Calculated properties

Experiment gives unstrained TiMgO3 (geikielite, R-3) a band gap of 3.7 eV. AM05 predicts that geikielite (TiMgO3) (-3.6% axial strain in the [1-100] direction) has a computed VBM–CBM gap of 3.5 eV. HSE06+D3(BJ) predicts that 3R-MoS2 (+1.5% axial strain in the [11-20] direction) has a computed VBM–CBM gap of 1.4 eV. DFT (LDA) predicts that PdYP (space group P63/mmc, no. 194) (biaxially strained by +3% in the (0001) plane) has a computed VBM–CBM gap of 0.0 eV. HISS gives AlSnInSc (space group P-1, no. 2) a computed VBM–CBM gap of 0.0 eV. RS-DDH gives WKCsO2F4 (space group Cm, no. 8) (biaxially strained by +3% in the (001) plane) a computed VBM–CBM gap of 7.0 eV. PBEsol+SOC gives Eu2Bi3 (space group Immm) a computed VBM–CBM gap of 0.0 eV. DD-PBE0 predicts that TaInO4 (space group P21/c, no. 14) has a computed VBM–CBM gap of 5.6 eV. hybrid DFT (HSE06) gives SnGe2SiO8 (space group P-4, no. 81) a computed VBM–CBM gap of 5.2 eV. HISS gives SiPdGe (space group P-62m, no. 189) a computed VBM–CBM gap of 0.0 eV. AK13 predicts that TeSeO6 (space group Pnn2) has a computed VBM–CBM gap of 2.1 eV. vdW-DF-cx predicts that Pt9Ti2Hf (space group P-3m1, no. 164) has a computed VBM–CBM gap of 0.0 eV. DFT (r2SCAN) gives GaNb (space group Cmmm, no. 65) a computed VBM–CBM gap of 0.0 eV. HSE12s gives SnAuSb (space group Pmn21, no. 31) (same cell size and shape as NiSnSb) a computed VBM–CBM gap of 0.0 eV. When SiO2 (P42/mnm) is measured, the optical gap is 8.75 eV (single crystal, 290 K, optical absorption threshold). B3PW91 predicts that stishovite (SiO2) (space group P42/mnm, no. 136) has a computed VBM–CBM gap of 7.9 eV. Experiment gives TiCaO3 (Pnma) a band gap of 3.4 eV (ceramic, approximate). DFT (PBEsol) gives TiCaO3 (space group Imma, no. 74) a computed VBM–CBM gap of 2.3 eV. AM05 predicts that Ti6Zr2HfCN2 (space group Cm, no. 8) has a computed VBM–CBM gap of 0.0 eV.